Simulation summary

| Crystal | Space group | System | Method | Remark | Result | observed |
|---|---|---|---|---|---|---|
| AlGeTe | R-3m, no. 166 | - | r²SCAN+D4 | - | elastic shear modulus 20 GPa; E 48 GPa | - |
| ErCrTeO6 | P-31c, no. 163 | - | Boltzmann equation in r²SCAN+U | without scattering by spins | r2SCAN+U Boltzmann-transport phonon thermal conductivity anisotropy factor (highest/lowest direction) at T = 300 K 1.19; r2SCAN+U BTE phonon thermal conductivity κph in the direction of poorest heat conduction at 300 K 11.14 W m⁻¹ K⁻¹; average lattice thermal conductivity at 300 K (r2SCAN+U) 12.54 W m⁻¹ K⁻¹ | - |
| K3SrNb4O12 | Im-3m | - | DFT (r2SCAN) | - | total magnetic moment per atom 0.00 μB per atom | - |
| D022 NbAl3 | I4/mmm, no. 139 | - | r²SCAN, Reuss's bound at 300 K | - | bulk modulus (Reuss bound) at 300 K calculated with r²SCAN 131.7 GPa | - |
| NaSi | C2/c, no. 15 | - | r²SCAN+rVV10 | - | V/N 23.2 A^3/atom | volume = 24.23 Å³/atom (293 K, diffraction) |
| CaSnF6 | Fm-3m, no. 225 | - | hybrid DFT (HSE06) | - | calculated E_gap 8.09 eV | - |
| Rb2Sc4O7 | P-31m, no. 162 | - | DFT (r2SCAN) | - | B0 108 GPa | - |
| ordered AgTe0.5S1.5 | Cc, no. 9 | - | r²SCAN+rVV10 | - | max. AOFM for longitudinal acoustic waves 1700.03 10⁻¹⁵ s³/kg; max. Brillouin FOM (n⁷p²/ρv) 25437.1 10⁻⁹ m² s/kg; pressure dependence of the mean index of refraction d⟨n⟩/dP 179.32 10⁻³ per GPa; stress-optical constant C_max 95.3 per TPa | - |
| chalcopyrite AgGaS2 | I-42d, no. 122 | - | hybrid DFT (HSE06) | - | calculated lowest direct bandgap 2.25 eV; calculated Eg^SOC 2.24 eV | band gap = 2.69 eV (chalcopyrite, 300 K, direct), band gap = 2.7 eV |
| Ho5Ni2Te2 | Cmcm, no. 63 | without spin polarization | hybrid DFT (HSE06) | - | formation energy -0.78 eV/atom | - |
| La2Y3Ge4 | P21/c, no. 14 | - | r²SCAN+rVV10 | the magnetic order is undecided | largest site-resolved magnetic moment 0.05 μB; magnetisation μ0M 0.02 T; Fermi-level spin polarization magnitude 25 % | - |
| Ag2W2O7 | P-1, no. 2 | - | hybrid DFT (HSE06) | - | calculated E_gap 3.69 eV | - |
| Ti4AlC2 | Cmcm | - | DFT (r2SCAN) | - | mass per unit volume 4.36 g/cc; ΔE vs. competing phases 75 meV per atom; energy of cohesion 6.08 eV/atom; DOS at the Fermi level 0.44 per eV per atom | - |
| TaPd5 | Cmmm | - | DFT (r2SCAN) | - | total magnetic moment per atom 0.00 μB per atom | - |
| SiSeS | P21/c | - | r²SCAN+D4 | - | mass per unit volume 3.05 g/cc; ΔE vs. competing phases 5 meV per atom | SiSeS (phase not stated): density = 2.67 g/cm³ (orthorhombic, shock-synthesised, X-ray density) |
| K4Hf5O12 | P-3m1 | - | G0W0@r²SCAN | - | G₀W₀ valence-band complexity factor 1.6; mh* (G0W0, lightest direction) 1.55 m0; assured p-type complexity factor calculated with G0W0 1.6; assured DOS mass md* for holes from G₀W₀ 3.13 m0 | - |
| kesterite-type Cu2ZnSnS4 | - | temperature: 300, bands: hse06, carriers: electrons, doping: 19 | AMSET without the carriers' screening of phonons (r²SCAN's bands fitted to HSE06's, with spin-orbit coupling) | - | thermoelectric power from AMSET for 10¹⁹ electrons/cm³ at 300 K -115 uV/K; n-type PF_max at 300 K calculated with AMSET 5.5 μW/(cm K²); (S²σ)_max along the best-performing axis (n-type, T = 300 K, AMSET) 5.6 μW/(cm K²); AMSET peak σS² along the most favourable axis divided by σS² along the least favourable axis at equal n-type doping and 300 K 1.1; peak n-type ZT at 300 K with an assumed lattice thermal conductivity 0.15 | - |
| (130)-oriented Zr4InC2 surface | Cmcm, no. 63 | - | DFT (r2SCAN) | - | specific surface energy 1.62 J m⁻² | - |
| Zr3GeSi | Cmmm | - | DFT (r2SCAN) | - | mass per unit volume 6.50 g/cc; ΔE vs. competing phases 1 meV per atom; energy of cohesion 6.03 eV/atom; DOS at the Fermi level 0.77 per eV per atom | - |
| CuInGeS4 | I-4 | - | r²SCAN+rVV10 | - | elastic shear modulus 23 GPa; E 59 GPa | - |
| rock-salt ScSb | - | - | DFT (r2SCAN) | - | total magnetic moment per atom 0.00 μB per atom | - |
| (010)-oriented Sr4BiO7 surface | P21, no. 4 | - | DFT (r2SCAN) | may be polar | specific surface energy 0.87 J m⁻² | - |
| Ta3Re | Fm-3m | - | DFT (r2SCAN) | - | mass per unit volume 17.90 g/cc; ΔE vs. competing phases 59 meV per atom; energy of cohesion 8.10 eV/atom; DOS at the Fermi level 0.74 per eV per atom | - |
| LaIrGe3 | I4mm | - | DFT (r2SCAN) | - | total magnetic moment per atom 0.00 μB per atom | - |